Crystal, Symmetry, Case, Method, Remark, Result, observed
La6SbPSe4, C2/m, on the lattice of La6AsPSe4, HSE06, -, calculated band gap 0.00 eV, -
Cs2SnBrCl3I2, Fmm2, -, evGW0@r²SCAN, -, calculated band gap 3.95 eV, -
MgZr2Si, P4/mmm, -, HSE06, -, lowest Γ-point phonon frequency excluding acoustic modes (imaginary reported as negative) 171.7 cm-1, -
MgRhZn, I4mm, -, PET-OMAD-S (machine-learned potential), -, cell volume per atom 14.7 A^3/atom, -
akimotoite (MgSiO3), R-3, +6.75% shear strain between [11-20] and [0001], MACE-MPA-0 (machine-learned potential), -, lowest Γ-point phonon frequency excluding acoustic modes (imaginary reported as negative) 249.0 cm-1, -
rock-salt GaTe, Fm-3m, -2% uniaxial strain along [111], HISS+SOC, without LO-TO splitting, highest-frequency Γ mode without LO–TO splitting 69 cm-1, "unstrained GaTe (monoclinic, C2/m): highest zone-centre phonon 283.8 cm⁻¹ (angle-resolved polarized Raman)"
Li3Sr3P2Sb, P-62m, -, vdW-DF2, -, hole effective mass (harmonic mean over directions) 0.309 m_e; G_H 25.02 GPa; polycrystalline Young's modulus (Hill) 61.19 GPa; C11 59.75 GPa; C12 24.00 GPa, -
Cr2Ni, Fd-3m, -, PBEsol, -, ΔE_f 0.27 eV per atom, -
tetragonal SrMoO4, -, biaxially strained by -0.75% in the (001) plane, PET-MAD-S 1.6 (machine-learned potential), -, strain energy 0.768 meV per atom; average in-plane stress (σ_xx + σ_yy)/2 (tensile > 0) -1.125 GPa, -
SnP3, Pmm2, using the SnAs3 cell parameters, HSEsol, -, calculated band gap 0.00 eV, -
Pt2CdCu, P4mm, -, PBEsol, doubtful, electrical resistivity at 300 K 6.2 micro-ohm cm, -
CaZn2P2, P-3m1, +4.5% axial strain along [11-20] at fixed cross-section, WC, -, calculated direct band gap 0.667 eV, -